Calculated properties

MgZnO<sub>2</sub> in R-3m was studied in DFT (PBE), where its calculated minimum direct band gap equals 2.716 eV. In experiments on MgZnO2 (alloy, P63mc), the band gap is 4.5 eV (film). Ta2WRu in P4/mmm was studied in DFT (PBEsol) (remark: without LO-TO splitting), where its highest phonon wavenumber at q = 0 (without LO–TO splitting) equals 209 cm-1. Within DFT (PBEsol), NaH in Fm-3m (+1% biaxial strain in the (001) plane, other dimensions held) is found to have a lowest zone-center optical phonon frequency (negative if imaginary) of 486.8 cm-1, an average electronic part of the relative permittivity of 3.257, a polarization-averaged long-wavelength refractive index of 1.805 and a birefringence n<sub>∥</sub> − n<sub>⊥</sub> relative to the optic axis of -0.005. When unstrained NaH (B1, Fm-3m) is measured, the refractive index is 1.47 (at 589 nm). Within r2SCAN meta-GGA, In<sub>2</sub>GaAlP<sub>4</sub> in P-4m2 (under biaxial strain of +0.5% in the (001) plane) is found to have a cell parameter a of 4.027 Å, a lattice parameter c of 11.35 Å, a calculated density of 4.063 g/cc, an average distance from each atom to its closest neighbor of 2.429 Å, a shortest P–neighbor distance in the first coordination shell of 2.390 Å and a d<sub>max</sub> from P to its first coordination shell of 2.539 Å. ZnGe<sub>2</sub>O<sub>5</sub> in P-1 was studied in DFT (PBEsol), where its hole effective mass (harmonic mean over directions) equals 2.562 mₑ. SiP<sub>2</sub>O<sub>7</sub> in P6<sub>3</sub>/m (initial symmetry P63/m) was studied in HSE06@PBE, where its calculated minimum direct band gap equals 8.129 eV. Within DFT-LDA, Mo<sub>2</sub>Ni in Fm-3m (remark: doubtful) is found to have a ⟨v<sub>F</sub>⟩ of 3.614 10⁵ m/s. Within PET-OMat-S (machine-learned potential), Co<sub>6</sub>Pd in C2/m (under biaxial strain of +2.4% in the (001) plane) is found to have an elastic strain energy of 10.39 meV atom⁻¹ and an average in-plane stress (σ<sub>xx</sub> + σ<sub>yy</sub>)/2 (tensile > 0) of 5.770 GPa.